Simulation summary

At the MS2 level, cubic perovskite strontium ferrate(IV) (Pm3̄m) (remark: doubtful: it includes the strain energy of another functional's geometry) shows a formation energy per atom of -2.18 eV per atom. According to PBE+D3(BJ), Ga₂Tl₂SSe₃ (P3m1) has a formation energy per atom of -0.32 eV per atom. According to DFT (PBE), antiperovskite CdCNi₃ (Pm3̄m) has a formation energy per atom of -0.01 eV per atom. According to revTPSS, tantalum titanium tungsten carbide (Ta₂TiW₂C₅) (C2/m) (remark: doubtful: it includes the strain energy of another functional's geometry) has a formation energy per atom of -0.49 eV per atom. According to DFT-LDA, the Mn-Co compound Mn₅Co₃ (Im3̄m) (remark: doubtful: it includes the strain energy of another functional's geometry) has a formation energy per atom of 0.14 eV per atom. At the MACE-MPA-0 (machine-learned potential) level, hexagonal titanium diboride shows a formation energy per atom of -1.06 eV per atom. In the lab, it shows a formation enthalpy of -324.1 kJ/mol (hexagonal). At the MS2 level, CaGeSn₂O₆ (P4/mmm) shows a formation energy per atom of -1.75 eV per atom. According to DFT (PBEsol), zirconium sulfide (Zr₃S) (R3̄c) has a formation energy per atom of -0.83 eV per atom. According to WC, hafnium tantalum germanide (HfTaGe₂) (P4/mmm) has a formation energy per atom of -0.29 eV per atom. According to PET-OMat-S (machine-learned potential), RePt2Ni (P4/mmm) has a formation energy per atom of 0.10 eV per atom. According to SevenNet-0 (machine-learned potential), tantalum niobium nitride (TaNbN) (P4/nmm) has a formation energy per atom of -0.74 eV per atom. According to revTPSS, Ca3LaGe8 (P-4m2) (remark: doubtful: it includes the strain energy of another functional's geometry) has a formation energy per atom of -0.56 eV per atom. At the DFT (PBE) level, Ti₂N₂O (Cmc2₁) (remark: doubtful: it includes the strain energy of another functional's geometry) shows a formation energy per atom of -1.85 eV per atom. According to DFT (PBEsol), defect chalcopyrite zinc gallium selenide has a formation energy per atom of -0.62 eV per atom. At the DFT (PBEsol) level, Ge7C (R3) (remark: doubtful: it includes the strain energy of another functional's geometry) shows a formation energy per atom of 0.35 eV per atom. At the revTPSS level, SrCaZr2O6 (P4/mmm) (remark: doubtful: it includes the strain energy of another functional's geometry) shows a formation energy per atom of -3.23 eV per atom. According to DFT (PBE), a 2D sheet of bismuth selenide (Bi₃Se₄) has a formation energy per atom of -0.31 eV per atom. At the DFT (PBE) level, Y3Al5N8 (Cmm2) (remark: doubtful: it includes the strain energy of another functional's geometry) shows a formation energy per atom of -1.14 eV per atom. According to MACE-MPA-0 (machine-learned potential), Ga3InN4 (Amm2) has a formation energy per atom of -0.33 eV per atom. According to DFT (PBEsol), hafnium zirconium titanium oxide (HfZrTi₂O₈) (Pmm2) has a formation energy per atom of -3.22 eV per atom. At the r²SCAN+D3(BJ)-ATM level, pyrochlore Lu2Hf2O7 (Fd-3m) shows a formation energy per atom of -3.80 eV per atom. At the TPSS level, SnSi₄C₅ (P3m1) (remark: doubtful: it includes the strain energy of another functional's geometry) shows a formation energy per atom of -0.03 eV per atom. According to PW91, Al₃PAs₂ (I4̄m2) has a formation energy per atom of -0.57 eV per atom. At the revPBE level, gamma-TiCu (P4/nmm) shows a formation energy per atom of -0.13 eV per atom. In experiments on it, the formation enthalpy is -22.2 kJ/mol, or -0.115 eV/atom (powder, calorimetry). At the DFT (PBE) level, indium scandium oxide (InScO₃) (P2/m) shows a formation energy per atom of -2.40 eV per atom. At the PET-MAD-S 1.6 (machine-learned potential) level, Hf₂CS₂ (I4/mmm) (remark: doubtful: it includes the strain energy of another functional's geometry) shows a formation energy per atom of -1.02 eV per atom. According to LAK, the Co-Cu-In compound CoCuIn₂ (P4/mmm) (remark: not the ground state; doubtful: it includes the strain energy of another functional's geometry) has a formation energy per atom of 0.23 eV per atom. At the revPBE level, SnGe₄Pb (C2) shows a formation energy per atom of 0.21 eV per atom. At the DFT-LDA level, Hg₇SeSTe₅ (Cm) shows a formation energy per atom of -0.15 eV per atom. According to MACE-MPA-0+D3(BJ) (machine-learned potential), Hg3S2Te (C2) (C2 order with 13% unlike pairs) has a formation energy per atom of -0.16 eV per atom. At the r2SCAN meta-GGA level, indium gallium nitride (InGa₅N₆) (Cm) (remark: doubtful: it includes the strain energy of another functional's geometry) shows a formation energy per atom of -0.49 eV per atom. According to r2SCAN meta-GGA, Hg₂SeTe (P3m1) has a formation energy per atom of -0.20 eV per atom.